PBEsol+D3(BJ) run on AlGaP2 (P-4m2) finished: atomic volume = 20 A^3/atom
DFT (r2SCAN) run on TiCu (P3m1, #156) finished: atomic volume = 15 A^3/atom [experimental value: TiCu (P4/mmm): volume 14.08 Å³/atom (diffraction)]
DFT (PBE) run on L10 AuCu finished: atomic volume = 15 A^3/atom [experimental value: volume 14.39 Å³/atom (diffraction)]
DFT (PBEsol) run on B20 PtAl (P213), at 3 GPa finished: atomic volume = 14 A^3/atom
DFT (PBEsol) run on L12 AuPd3 (Pm-3m, #221) finished: atomic volume = 15 A^3/atom
DFT (PBEsol) run on LaPb3Te4 (Pm-3m) finished: atomic volume = 34 A^3/atom
DFT (r2SCAN) run on CaO, external pressure of 8 GPa finished: atomic volume = 13 A^3/atom [experimental value: CaO (Fm-3m) at ambient pressure: volume 13.92 Å³/atom (298 K, diffraction)]
rev-vdW-DF2 run on B2 ScPt finished: atomic volume = 18 A^3/atom [experimental value: volume 17.45 Å³/atom (diffraction)]
PBE+D4 run on B2 MgAg (Pm-3m), at 5 GPa finished: atomic volume = 17 A^3/atom [experimental value: MgAg (Pm-3m) at ambient pressure: volume 18.16 Å³/atom (diffraction)]
DFT (PBE) run on Ga2AlN3 (P3m1, #156), biaxially strained by +2% in the (0001) plane finished: atomic volume = 12 A^3/atom
DFT (PBEsol) run on hcp Mg (P63/mmc, #194) finished: atomic volume = 22 A^3/atom [experimental value: volume 23.24 Å³/atom (diffraction)]
AM05 run on Ni3Cu3Sn2 (P-6m2, #187) finished: atomic volume = 13 A^3/atom
PBE+D3 run on Sr2NI (R-3m) finished: atomic volume = 27 A^3/atom [experimental value: volume 26.69 Å³/atom (150 K, diffraction)]
DFT (PBE) run on AlB2-type VB2 (P6/mmm) finished: atomic volume = 8 A^3/atom [experimental value: volume 7.82 Å³/atom (diffraction)]
Stillinger-Weber (force field) run on ZnCd3Se4 (P-43m) finished: atomic volume = 26 A^3/atom
SevenNet-l3i5 (machine-learned potential) run on AgAl3 (I4/mmm, #139) finished: atomic volume = 17 A^3/atom
DFT (PBE) run on γ-TiAl (P4/mmm) finished: atomic volume = 16 A^3/atom
DFT (r2SCAN) run on LiCo2Ge (Fm-3m, #225) finished: atomic volume = 11 A^3/atom [experimental value: volume 11.41 Å³/atom (diffraction)]
CHGNet 0.3.0 (machine-learned potential) run on AlB2-type ScB2 (P6/mmm), -0.8% biaxial strain in the (10-10) plane finished: atomic volume = 10 A^3/atom [experimental value: unstrained ScB2 (P6/mmm): volume 10.08 Å³/atom (diffraction)]
DFT (PBEsol) run on Ru2TiAl (P4/mmm, #123) finished: atomic volume = 14 A^3/atom
optB86b-vdW run on rutile GeO2 finished: atomic volume = 10 A^3/atom [experimental value: volume 9.20 Å³/atom (diffraction)]
PET-OMAD-S (machine-learned potential) run on zinc-blende ZnS (F-43m, #216) finished: atomic volume = 19 A^3/atom [experimental value: volume 19.09 Å³/atom (diffraction)]
DFT (PBEsol) run on ordered ScAl0.5In2.5 (I4/mmm, #139) finished: atomic volume = 21 A^3/atom
DFT-LDA run on rock-salt BaO finished: atomic volume = 20 A^3/atom